Simulation summary

| Formula | Symmetry | Case | Theory | Result | measured |
|---|---|---|---|---|---|
| Ni<sub>6</sub>CuIn<sub>3</sub>Au<sub>2</sub> | Pmm2 | - | PET-OMat-S (machine-learned potential) | volume 16.4 Å³ per atom | - |
| WMoSi4 | Cmme | (110) surface, 5.9 Å film | PBE | density of states within about 0.2 eV of the Fermi level 0.535 states/eV per atom | - |
| PtPdTe<sub>2</sub>S<sub>2</sub> | Pm | bromine dopant on a tellurium site (3-fold site), substituted fraction x = 1/8 | PBE+D3(BJ) | substitution energy 0.15 eV | - |
| Al<sub>3</sub>NPAs | P3m1 | silicon dopant on a phosphorus site, substituted fraction x = 1/4 | PBE | calculated gap between filled and empty levels 0.000 eV | - |
| B2 MgPd | - | - | WC | density of states within about 0.2 eV of the Fermi level 0.458 states/eV per atom | - |
| InGa<sub>3</sub>Sb<sub>4</sub>(11-20) surface | R3m | 4.5 Å thick film | PBE | electron affinity 3.85 eV | - |
| WSiGe(010) surface | Pmmn | 16.1 Å thick film | PBE | surface energy 1.90 J/m² | - |
| GeP (germanium monophosphide) | C2/m | 2D sheet, 1L | PBEsol | electron affinity 4.01 eV | - |
| TaNbC<sub>2</sub> | R-3m | neutral niobium vacancy, 28-site supercell | r2SCAN | density of states within about 0.4 eV of the Fermi level 0.264 states/eV per atom | - |
| rock-salt HfC | Fm-3m | (001) surface, 9.3 Å film | LDA | density of states within about 0.2 eV of the Fermi level 0.153 states/eV per atom | - |
| Ga4P2AsSb | R3m | (11-20) surface, 6.1 Å film | r2SCAN | ionization potential 5.28 eV | - |
| C (carbon) | R-3m | - | rev-vdW-DF2 | volume 9.0 Å³ per atom | C (Fd-3m): volume = 5.67 Å³/atom (323 K, diffraction) |